compound	space group	case	experiment	theory	remark	result
InGa5P3As3 (10-10) surface	P31m	18.1 Å film	-	PBE	-	ionization potential 4.95 eV
CaF2-type PtGa2	-	-	volume = 17.21 Å³/atom (diffraction)	PET-MAD-S 1.6 (machine-learned potential)	-	mean atomic volume 17.5 Å3/atom
A15 Nb3Bi	-	-	-	rSCAN	-	mean atomic volume 19.4 Å3/atom
ordered Sn0.5Si0.5O2 (010) surface	Cmmm	13.0 Å film	-	PBEsol	-	ionization potential 7.29 eV
ordered Hf1.5Ti1.5N2O3	Amm2	neutral O vacancy defect (next to 4 Ti), 48-atom cell, from the pure elements	-	SevenNet-0 (machine-learned potential)	-	energy of formation 4.84 eV
Ga5As2Sb3	-	(100) film, about 8 Å thick ({110} on the underlying cubic axes), with N for the outermost As	-	PBEsol	-	mean NN distance 2.309 Å; thickness between the outermost atoms 7.120 Å; first-neighbor distance from a substitutional site to the film's host atoms 1.895 Å
W4S3O5	Cm	two-dimensional crystal, 2 layers	-	PBE+D3(BJ)	doubtful	ionization potential 4.74 eV
CuSnO2	P4mm	two-dimensional crystal, 3 layers	-	PBE+D3(BJ)	doubtful	work function φ 5.17 eV